Calculated properties

We ran MACE-MPA-0 (machine-learned potential) on MnFeS₂O₈ in Amm2 (2:2 superlattice) and found that its compression modulus is 61 GPa.

When ordered Mo₀.₅W₀.₅GeSi in P4mm (2:2 superlattice) is calculated with DFT-LDA, the cell volume per atom is 13.9 Å^3/atom.

When HgGeO₃ in R3̄c is calculated with MACE-MPA-0 (machine-learned potential), the formation energy is -1.07 eV atom⁻¹.

When anatase HfO2 in I41/amd is calculated with PET-MAD-S 1.6 (machine-learned potential), the cell volume per atom is 14.0 Å^3/atom. Measurements on HfO2 (P21/c) find a volume of 11.53 Å³/atom (diffraction).

We ran GGA-PBE on ordered NiGe₀.₅Si₀.₅ in Pmn2₁ and found that its lattice parameter a is 3.399 angstrom, its b-axis lattice constant is 5.326 angstrom, its c-axis lattice parameter is 5.735 angstrom, its ρ_calc is 6.976 g/cm^3, its mean NN distance is 2.322 angstrom and its average nearest-neighbor distance around Ni (CN = 10) is 2.542 angstrom.

We ran GGA-PBEsol on wurtzite zinc(II) selenide in P6₃mc and found that its lattice parameter a is 3.980 angstrom, its c-axis lattice parameter is 6.540 angstrom, its ρ_calc is 5.345 g/cm^3, its mean NN distance is 2.441 angstrom and its average nearest-neighbor distance around Zn (CN = 4) is 2.442 angstrom. In the lab, it shows a = 4 Å (wurtzite, metastable phase) and a density of 5.28 g/cm³ (wurtzite).

We ran r2SCAN+rVV10 on Au₃CuSn₄ in P2/m (remark: doubtful: it includes the strain energy of another functional's geometry) and found that its formation energy is -0.11 eV atom⁻¹.

When scandium niobate in Cmmm is calculated with SevenNet-l3i5+D3(BJ) (machine-learned potential), the cell volume per atom is 12.1 Å^3/atom.

When GaAlNAs in P3m1 is calculated with GGA-PBEsol, the cell volume per atom is 16.5 Å^3/atom.

We ran PBE+D3(BJ) on a sheet of ZnIn2S4 (two layers, parallel, S over a deeper S) (remark: doubtful) and found that its electronic density of states near the Fermi level (within about 0.2 eV) is 0.109 states/eV per atom.

We ran GGA-PBE on face-centered cubic cobalt and found that its lattice parameter a is 3.523 angstrom, its ρ_calc is 8.949 g/cm^3, its mean NN distance is 2.491 angstrom and its average nearest-neighbor distance around Co (CN = 12) is 2.491 angstrom. Experimentally, Co (Fm-3m) has a = 3.545 Å (α, fcc, above 422 C) and a density of 8.8 g/cm³ (fcc, 298 K).

When a two-dimensional crystal of diindium tritelluride is calculated with DFT-LDA, the electronic density of states near the Fermi level (within about 0.2 eV) is 0.410 states/eV per atom.

When CoNi3Si8 in C2/m is calculated with MACE-MPA-0 (machine-learned potential), the formation energy is -0.41 eV atom⁻¹.

We ran DFT-LDA on nickel disilicide in Fm3̄m and found that its cell volume per atom is 12.8 Å^3/atom. In the lab, NiSi2 (Fm-3m) shows a volume of 13.17 Å³/atom (diffraction).

When CdMnS₂ in P3m1 is calculated with SevenNet-0 (machine-learned potential), the cell volume per atom is 24.1 Å^3/atom.

When ordered Mo₀.₅W₀.₅SiC₂ in P3m1 (1:1 superlattice) is calculated with LAK, the electronic density of states near the Fermi level (within about 0.4 eV) is 0.361 states/eV per atom.

When ScTlSeS in P21/m (2 + 2 superlattice) is calculated with PET-OMat-S (machine-learned potential), the cell volume per atom is 25.1 Å^3/atom.

When ordered Sn₀.₅Ge₀.₅S₀.₂₅Se₀.₂₅Te₀.₅ in Pm (4:4 superlattice) is calculated with rev-vdW-DF2, the formation energy is -0.26 eV atom⁻¹.

When ordered PtSSe₀.₅Te₀.₅ in Pm is calculated with GGA-PBE, the electronic density of states near the Fermi level (within about 0.4 eV) is 0.240 states/eV per atom.

We ran GGA-PBE on SrLaPd₄Ge₄ in P4/mmm (1:1 superlattice) and found that its formation energy is -0.77 eV atom⁻¹.

When Ga2AlInSb4 in Pmm2 (3 + 3 superlattice) is calculated with GGA-PBE, the average nearest-neighbor distance around In (CN = 4) is 2.835 angstrom.

We ran PBE+D3(BJ) on BaSrCuO₂Br in R3̄m (2:2 superlattice) (remark: doubtful) and found that its hole effective mass (harmonic mean over directions) is 8.359 m₀.

We ran PW91 on CoNiGe₄ in P4/mmm and found that its theoretical VBM–CBM gap is 0.00 eV.

We ran MACE-MPA-0 (machine-learned potential) on Mg₂SeSO₂ in R3m (1:1 superlattice) and found that its cell volume per atom is 15.1 Å^3/atom.